Calculated properties

DFT-PBEsol run on Sr2PH [P3m1] finished: length of lattice vector a = 4.400 Å, unit cell dimension c = 6.840 Å
DFT-PBE run on Sc8P3I3 [P-1] finished: length of lattice vector a = 3.748 Å, cell length b = 7.071 Å, unit cell dimension c = 12.96 Å
DFT-PBE run on tetragonal Al16As4PN11 [I-42m] finished: length of lattice vector a = 9.568 Å, unit cell dimension c = 9.631 Å
DFT (r2SCAN) run on NaAgSc2Te4 [P4/mmm], I substituting for Te (next to 2 Ag and 4 Sc), 1 in 16 finished: length of lattice vector a = 6.024 Å, unit cell dimension c = 5.928 Å, mean distance between the dopant and its 6 nearest neighbours = 3.149 Å, change in average atomic volume = 0.977 %
DFT-PBE run on orthorhombic MgSiO3 [Imm2] finished: length of lattice vector a = 2.827 Å, cell length b = 10.65 Å, unit cell dimension c = 5.886 Å
DFT-PBE run on Hg [P6/mmm] finished: length of lattice vector a = 5.617 Å, unit cell dimension c = 3.311 Å, ρ_calc = 11.04 g cm⁻³, average nearest-neighbor distance = 3.266 Å, minimum nearest-neighbour distance = 3.243 Å; vs expt.: Hg (solid, R-3m): density = 14.19 g/cm³
DFT (r2SCAN) run on rhombohedral Ni4AuCuSn2 intermetallic [R-3m], Cd at the Sn position (Cd_Sn), 1 in 8 finished: length of lattice vector a = 4.249 Å, unit cell dimension c = 21.01 Å, mean distance between the dopant and its 14 nearest neighbours = 2.794 Å, change in average atomic volume = -0.150 %
DFT (LDA) run on rhombohedral tungsten titanium carbide (WTiC2) [R-3m] finished: length of lattice vector a = 3.022 Å, unit cell dimension c = 14.89 Å, ρ_calc = 10.82 g cm⁻³, average nearest-neighbor distance = 2.139 Å, minimum nearest-neighbour distance = 2.137 Å
DFT-PBEsol run on tetragonal ordered Cd0.8Hg0.2Te [I-4] finished: length of lattice vector a = 10.26 Å, unit cell dimension c = 6.500 Å
DFT-PBE run on monoclinic ordered Mg0.5Zn0.5WO4 [P2] finished: length of lattice vector a = 4.738 Å, cell length b = 5.780 Å, unit cell dimension c = 4.982 Å
DFT-PBEsol run on monoclinic gold phosphide (Au2P3) [C2/m] finished: length of lattice vector a = 5.827 Å, cell length b = 14.46 Å, unit cell dimension c = 4.668 Å, β (conventional cell) = 109.3 °; vs expt.: a = 5.863, b = 14.439, c = 4.674 Å (X-ray diffraction, on the paper's own axes)
DFT-PBE run on monoclinic GeSi2N4 [Pm], C at the N position (C_N) (site 6 of 8), 1 in 16 finished: length of lattice vector a = 7.827 Å, cell length b = 3.003 Å, unit cell dimension c = 7.854 Å, mean distance between the dopant and its 3 nearest neighbours = 1.833 Å, change in average atomic volume = 1.305 %
DFT-PBEsol run on hexagonal CoAl7 intermetallic [P-6m2], Cu at the Co position (Cu_Co), 1 in 4 finished: length of lattice vector a = 2.825 Å, unit cell dimension c = 17.57 Å, mean distance between the dopant and its 6 nearest neighbours = 2.479 Å, change in average atomic volume = 0.456 %
DFT-PBEsol run on trigonal In3As2Sb [P3m1] finished: length of lattice vector a = 4.409 Å, unit cell dimension c = 10.81 Å, ρ_calc = 5.619 g cm⁻³, average nearest-neighbor distance = 2.665 Å, minimum nearest-neighbour distance = 2.631 Å
DFT-PBE run on monoclinic ordered SnGe0.5Si1.5N4 [Pm], Sb at the Si position (Sb_Si) (site 3 of 3), 1 in 6 finished: length of lattice vector a = 8.248 Å, cell length b = 3.195 Å, unit cell dimension c = 8.212 Å, mean distance between the dopant and its 4 nearest neighbours = 2.064 Å, change in average atomic volume = 5.802 %
DFT (LDA) run on tetragonal sodium aluminum silicide (NaAlSi) [P4/nmm] finished: length of lattice vector a = 4.069 Å, unit cell dimension c = 7.187 Å, ρ_calc = 2.178 g cm⁻³, average nearest-neighbor distance = 2.710 Å, minimum nearest-neighbour distance = 2.541 Å; vs expt.: a = 4.122, c = 7.363 Å (anti-PbFCl type, tetragonal, XRD)